DFT results

formula	space group	case	experimental value	functional	remark	result
ZnAs2	I4_122	-	ZnAs2 (P21/c): band gap 0.9 eV (298 K)	TASK	-	calculated E_gap 1.17 eV
SrZnO2	R-3m	-2% equibiaxial strain in (10-10)	unstrained SrZnO2 (Pnma): volume 13.90 Å³/atom (diffraction)	vdW-DF	-	volume 19.5 Å^3/atom
Fr2CsScF6	I4/m	-	-	r²SCAN	doubtful: the cell and its end members may not have kept one structure	mixing enthalpy with respect to I4/m Fr3ScF6 and I4/m Cs3ScF6 -8.706 meV atom⁻¹
Mo	Ibam	-	-	MS-PBEl	-	DOS within ~0.2 eV of EF 1.045 states/eV per atom
ZnRh2Ga	Fm-3m	-	-	MS2	-	DOS within ~0.2 eV of EF 0.265 states/eV per atom; average electron speed at the Fermi level 8.151 10⁵ m/s
Li3AgBr4	I-42m	-	-	r²SCAN	-	frequency of the lowest Γ-point optical mode (negative values denote imaginary frequencies) 41.08 cm^-1; direction-averaged optical dielectric constant 2.951; n_avg (long-wavelength limit, mean over directions) 1.718; birefringence (ne − no) -0.005
Ba2Zn2SiGe	P-6m2	lattice fixed to that of Ba2Zn2SiSn	-	LDA	-	DOS within ~0.2 eV of EF 0.268 states/eV per atom
HfAu2In	P4/mmm	-	-	HSE06	without LO-TO splitting	highest phonon wavenumber at q = 0 (without LO–TO splitting) 136 cm^-1
CaMgSi2P4	I-4	-	-	PBEsol	-	harmonic average of the effective mass of holes over crystal directions 0.498 m_e; highest Γ-point phonon frequency of the simulation cell 512.4 cm^-1
Sn3S4Se2	C2/m	-3% [010] uniaxial strain	-	PET-MAD-S 1.6+D3(BJ) (machine-learned potential)	-	energy relative to the unstrained structure 7.372 meV atom⁻¹; uniaxial normal stress (compression negative) -3.393 GPa
ZnTa2O6	P42/mnm	-	-	PBEsol	-	average electron effective mass 0.91 m_e
Ta3NbNi4Ga4	P-43m	-	-	SevenNet-l3i5 (machine-learned potential)	-	vt (polycrystal) 1.484 km s⁻¹; elastic-constant Debye temperature TD 200.9 K